DFT results

PET-OMAD-S+D3(BJ) (machine-learned potential) run on indium gallium aluminum antimonide In2GaAl3Sb6 (space group P-4m2) (remark: without LO-TO splitting) finished: highest zone-center phonon = 329 cm⁻¹
DFT (PBEsol) run on Ta2Nb3CN4 (space group P3m1) (remark: without LO-TO splitting) finished: highest zone-center phonon = 685 cm⁻¹
PET-OMAD-S (machine-learned potential) run on intermetallic Y2Ir2In (space group Immm), +3% biaxial (100) strain at constant perpendicular cell length (remark: without LO-TO splitting) finished: highest zone-center phonon = 168 cm⁻¹
DFT (PBEsol) run on potassium platinum arsenide K2PtAs2 (space group Cmcm) (remark: without LO-TO splitting) finished: highest zone-center phonon = 278 cm⁻¹
DFT (PBEsol) run on LiSr2AuO4 (space group P4/mmm) (remark: without LO-TO splitting) finished: highest zone-center phonon = 626 cm⁻¹
rev-vdW-DF2 run on S (space group Cmme), at 2 GPa (remark: without LO-TO splitting) finished: highest zone-center phonon = 716 cm⁻¹; vs lab value: S (orthorhombic S8, Fddd) at ambient pressure: highest zone-centre phonon 470 cm⁻¹ (powder, Raman)
GFN1-xTB (tight binding) run on spinel CdGa2O4 (space group Fd-3m) (remark: without LO-TO splitting) finished: highest zone-center phonon = 521 cm⁻¹
DFT (PBEsol) run on Sc3AlN4 (space group Pm-3m), -2.25% uniaxial strain along [001] (remark: without LO-TO splitting) finished: highest zone-center phonon = 599 cm⁻¹
PET-MAD-S 1.6 (machine-learned potential) run on cesium potassium gold arsenide CsKAuAs (space group Ama2) (remark: without LO-TO splitting) finished: highest zone-center phonon = 203 cm⁻¹
HSE06+D3(BJ) run on niobium sulfide Nb2S (space group P4/nmm), +3% uniaxial strain parallel to [110] (remark: without LO-TO splitting) finished: highest zone-center phonon = 344 cm⁻¹
PET-OMat-S (machine-learned potential) run on intermetallic Mn2Fe3 (space group Fmmm), external pressure of 3 GPa (remark: without LO-TO splitting) finished: highest zone-center phonon = 308 cm⁻¹
DFT (r2SCAN) run on CsRbAu2Cl2F4 (space group Cm) (remark: without LO-TO splitting) finished: highest zone-center phonon = 585 cm⁻¹
DFT (r2SCAN) run on CdZn3Si2O8 (space group R-3m) (remark: without LO-TO splitting) finished: highest zone-center phonon = 833 cm⁻¹
hybrid DFT (HSE06) run on intermetallic NbPd2Al (space group P4/mmm) (remark: without LO-TO splitting) finished: highest zone-center phonon = 307 cm⁻¹
DFT (PBEsol) run on Hf3ZrCN3 (space group Pm-3m), (110)-plane biaxial strain: +0.8% (remark: without LO-TO splitting) finished: highest zone-center phonon = 572 cm⁻¹
PET-OMat-S (machine-learned potential) run on HfTaGe4 (space group C2/m) (remark: without LO-TO splitting) finished: highest zone-center phonon = 184 cm⁻¹
DFT (PBEsol) run on Sc3In3YN7 (space group R3m) (remark: without LO-TO splitting) finished: highest zone-center phonon = 604 cm⁻¹
hybrid DFT (HSE06) run on intermetallic YTiCu2 (space group P4/mmm) (remark: doubtful; without LO-TO splitting) finished: highest zone-center phonon = 207 cm⁻¹
DFT (PBEsol) run on SrV2O6 (strontium metavanadate) (space group C2/m), external pressure of 4 GPa (remark: without LO-TO splitting) finished: highest zone-center phonon = 908 cm⁻¹
PET-OMAD-S (machine-learned potential) run on GaAl4As2P3 (space group I-4m2) (remark: without LO-TO splitting) finished: highest zone-center phonon = 450 cm⁻¹
r2SCAN+rVV10 run on Ti5S2Se6Te2 (space group P3m1) (remark: without LO-TO splitting) finished: highest zone-center phonon = 362 cm⁻¹
GFN1-xTB (tight binding) run on WSe3 (tungsten triselenide) (space group Pm-3m), (001)-plane biaxial strain: +1.6% (remark: without LO-TO splitting) finished: highest zone-center phonon = 274 cm⁻¹
r2SCAN+rVV10 run on NiSe6Br2 (space group P-1) (remark: without LO-TO splitting) finished: highest zone-center phonon = 317 cm⁻¹
DFT (PBEsol) run on ZrNbTi2Si4 (space group Pm) (remark: without LO-TO splitting) finished: highest zone-center phonon = 449 cm⁻¹